InGaS₂, v_Ga (q = 0) in a sheet, 36-atom supercell, referenced to the pure elements | PBE+D3 (remark: doubtful: it includes the strain energy of another functional's geometry) | formation energy E_f 2.58 eV
chalcopyrite AgInTe₂, (110) slab, 7.0-Å-thick slab | DFT-PBE | mean NN distance 2.775 Å | distance between the top and bottom atomic planes of the slab 5.322 Å | minimum nearest-neighbour distance 2.744 Å
CdHg₄Se₅ (I4̄m2, no. 119) | DFT-PBE | formation enthalpy -0.28 eV per atom
Fe₄Pt₅Ni₇ (Cmm2, no. 35) | PET-OMat-S (machine-learned potential) | bulk modulus B 137 GPa
Pb2STe (R-3m), (11-20) surface, 8.7 Å film | DFT-HSE06 | calculated band gap 1.65 eV
NbC (F4̄3m, no. 216), (110) slab, 8.5-Å-thick slab | DFT-PBE | calculated band gap 0.00 eV [measured: bulk NbC (Fm-3m): band gap 0 eV (a metal, no gap)]
YSc₂AlO₆ (R3, no. 146) | MACE-MPA-0+D3(BJ) (machine-learned potential) | formation enthalpy -3.56 eV per atom
Ti₄N₄SO (Cm, no. 8) | AM05 | volume per atom 16.7 Å^3/atom
Cd3S2Se (P3m1), (11-20) surface, 6.4 Å film | revPBE | valence band maximum below the vacuum level 5.68 eV
Li₂MgTl (Fm3̄m, no. 225), (110) slab, 9.4-Å-thick slab | DFT-PBE (remark: doubtful: it includes the strain energy of another functional's geometry) | surface energy 0.56 J/m²
BaPbSn2O6 (Pmm2) | LAK | formation enthalpy -2.14 eV per atom
ZnSiPAs (R3m, no. 160), As_P (q = 0), 28-site supercell | revPBE+D3(BJ) | DOS within ~0.4 eV of EF 0.084 states/eV per atom
Mg₂Zn₃S₅ (R3m, no. 160) | PBE+D3(BJ) | calculated smallest valence-to-conduction band gap at the same k-point 2.427 eV
MoSSe (Cm, no. 8), 2D slab, 2L | PET-MAD-S 1.6+D3(BJ) (machine-learned potential) | energy of cleavage 0.45 J/m²
Pd₄SiGe₃ (Pm, no. 6) | DFT-r2SCAN | DOS within ~0.4 eV of EF 0.250 states/eV per atom
WMo₃S₆Se₂ (Pmm2, no. 25), Bi_Se, sublattice concentration 1/4 | r2SCAN+D3(BJ) | lattice parameter a 3.199 Å | b-axis lattice constant 12.88 Å | unit-cell parameter c 5.548 Å | average distance from the dopant site to its 3 nearest neighbors 2.861 Å | per-atom volume change ΔV/V0 2.700 %
In4Al3GaN8 (Pm) | DFT-PBE | volume per atom 13.4 Å^3/atom
InGaAl₂O₆ (R3, no. 146) | SevenNet-0 (machine-learned potential) | G_VRH 83.52 GPa | Young's modulus (Voigt–Reuss–Hill average) 218.8 GPa | max. Γ phonon freq. (computed cell) 654.9 1/cm | Voigt-Reuss-Hill Poisson ratio ν_VRH 0.310 | longitudinal wave velocity of the polycrystalline aggregate 7.426 km s⁻¹ | aggregate shear-wave velocity VS 3.898 km s⁻¹
GeBiTe₂ (R3̄m, no. 166), (112̄0) slab, 8.3-Å-thick slab | BLYP | work function 3.82 eV
Cu₂SiO₄ (I4₁/amd, no. 141) | DFT-PBEsol (remark: doubtful) | lattice parameter a 5.434 Å | unit-cell parameter c 10.00 Å
TaWS4 (P-6m2), Nb substituting for W, 1 in 4 | MACE-MPA-0 (machine-learned potential) (remark: doubtful: it includes the strain energy of another functional's geometry) | substitution energy -0.74 eV
monoclinic Ag₂CO₃ | DFT-PBEsol | formation enthalpy -0.77 eV per atom [measured: formation enthalpy -506.14 kJ/mol (298 K)]
α-Sn (Fd-3m), (111) surface, 15.1 Å film, hydrogen-capped | DFT (LDA) | work function 4.66 eV
L12 Ni₃Fe, (111) slab, 6.1-Å-thick slab | EAM (force field) | surface energy 1.66 J/m²
body-centered cubic K, (111) slab, 13.6-Å-thick slab | RPBE (remark: doubtful: it includes the strain energy of another functional's geometry) | surface energy 0.12 J/m² [measured: K (bcc, Im-3m): mean surface energy 0.149 J/m²]
InAl₂P₂As (Imm2, no. 44), (100) slab, 8.0-Å-thick slab | DFT-PBE (remark: doubtful: it includes the strain energy of another functional's geometry) | surface energy 0.72 J/m²
Sn₂Si₂Ge₃C (Cm, no. 8) | DFT-PBE | DOS within ~0.2 eV of EF 0.183 states/eV per atom
CsCNS, (100) film, about 8 Å thick, with Te for the outermost S | RPBE+D3 | electron affinity 1.56 eV
GaAlS3 (C2/m) | DFT-r2SCAN | volume per atom 18.9 Å^3/atom
diamond-cubic Ge (Fd3̄m, no. 227), (001) slab, 14.4-Å-thick slab passivated with hydrogen | rSCAN (remark: doubtful: it includes the strain energy of another functional's geometry) | excess energy per unit surface area vs. the bulk and free H₂ molecules 0.566 J/m²
GaAl₃ (C2/m, no. 12) | DFT-PBE | lattice parameter a 9.607 Å | b-axis lattice constant 2.926 Å | unit-cell parameter c 4.922 Å | density 3.677 g/cm3 | mean NN distance 2.858 Å | interaxial angle β in the conventional cell 100.5 °
SrAgSeF (P4/nmm, no. 129), (100) slab, 10.5-Å-thick slab | PET-OMAD-S+D3(BJ) (machine-learned potential) | surface energy 1.11 J/m²